r2SCAN+rVV10 run on Al4SbAs3 in P-43m finished: ρ_calc = 3.89 g/cm3, decomposition energy ΔE_d (compound minus competing phases) = 30 meV atom⁻¹, cohesion energy = 3.85 eV atom⁻¹
r²SCAN run on Sc3IrO6(21-34) surface in #148 finished: specific surface energy = 1.53 J/m2
r2SCAN+rVV10 run on LuCrB4 in Pbam finished: incompressibility = 216 GPa
r2SCAN+rVV10 run on xenotime-type scandium arsenate(100) surface finished: EA (semi-local DFT) = 3.70 eV, semi-local DFT ionization potential (IP) = 8.40 eV
r2SCAN+rVV10 run on Sn4S5 in I4/m finished: ρ_calc = 4.87 g/cm3, decomposition energy ΔE_d (compound minus competing phases) = 105 meV atom⁻¹, cohesion energy = 3.67 eV atom⁻¹, density of states at the Fermi level = 0.37 per eV per atom
r²SCAN run on BiIrO4 in #15 finished: ρ_calc = 10.45 g/cm3, decomposition energy ΔE_d (compound minus competing phases) = 7 meV atom⁻¹, cohesion energy = 4.50 eV atom⁻¹, density of states at the Fermi level = 0.28 per eV per atom
r²SCAN run on La6NbO12 in R-3 finished: net magnetic moment μ = 0.05 μ_B/atom
DD-RSH-CAM with spin-orbit coupling run on m-lithium zirconate finished: calculated band gap = 7.04 eV [measured: smallest direct gap 5.5 eV (powder, UV-vis diffuse reflectance)]
r2SCANh run on Mg16W7TeO40 in #42 finished: calculated electronic band gap E_g with SOC included = 3.79 eV, ρ_calc = 5.33 g/cm3, decomposition energy ΔE_d (compound minus competing phases) = 78 meV atom⁻¹
RPBE run on Heusler Co2FeGe(110) surface finished: adsorption energy of atomic hydrogen at the GGA-RPBE level = -0.56 eV, *OH adsorption energy ΔE from RPBE = -0.14 eV, RPBE adsorption energy of H relative to that of OH = -0.42 eV
r2SCAN+rVV10 run on SrBi2 in P21/m, (001) surface finished: work function φ = 3.32 eV
r²SCAN run on Cu31Si4Cl in #25, without spin polarization finished: cell volume per atom = 11.8 Å³/atom
HSE06 run on sodium metaborate (NaBO2) in #167 finished: calculated band gap = 6.07 eV
r²SCAN run on Sr2Pt7Ga12 in #174, Ni in an interstitial position (Ni_{i}) finished: single-atom nickel binding energy in the host = -0.15 eV, ΔV on adding one Ni atom = 14.0 Å3, total magnetic moment of the cell with one extra Ni atom relative to the pristine cell = 0.00 μB
r2SCANh run on Al2AsP in #115 finished: net magnetic moment μ = 0.00 μ_B/atom
r²SCAN run on HfTiN2(110) surface in #123 (remark: on (110), O next to Hf, H to Hf and N) finished: E_a(H2O* dissociation, r2SCAN) = 0.22 eV, r2SCAN TS energy for H2O dissociation relative to the gas-phase molecule and clean surface = -0.526 eV
r²SCAN run on SrNi2Ge in #194, neutral Ni vacancy defect (v_{Ni}), Ni-rich regime finished: energy of formation = 0.55 eV
r²SCAN run on Tm2Co3Si5 in #15 finished: incompressibility = 155 GPa
r²SCAN run on TiTaMo in C2/m finished: shear modulus = 73 GPa, Young's modulus of elasticity = 195 GPa
r2SCAN+U run on Sr23ZnNi24O72 in #8 finished: heat of formation = -1.82 eV atom⁻¹
r²SCAN run on LaZr5N4 in C2/m finished: heat of formation = -1.40 eV atom⁻¹
r²SCAN run on MgV4O10 in #2 finished: ρ_calc = 3.55 g/cm3, decomposition energy ΔE_d (compound minus competing phases) = 26 meV atom⁻¹, cohesion energy = 5.89 eV atom⁻¹
RPBE run on MoPd4(0001) surface in #166 finished: adsorption energy of atomic hydrogen at the GGA-RPBE level = -0.41 eV, adsorption energy of atomic sulfur at the GGA-RPBE level = -1.069 eV, RPBE adsorption energy of H relative to that of S = 0.66 eV
r²SCAN run on Nd5SiTe5 in #12 finished: elongation ratio of the Wulff shape = 1.09, equilibrium crystal shape (ECS) flatness = 1.07, dominant facet family's share of the equilibrium crystal shape (ECS) area = 36 %, area-averaged γ of the equilibrium crystal shape (ECS) = 0.48 J/m2, formation energy at a particle size of 5 nm = -1.451 eV atom⁻¹, equilibrium crystal shape (ECS) sphericity Ψ = 0.83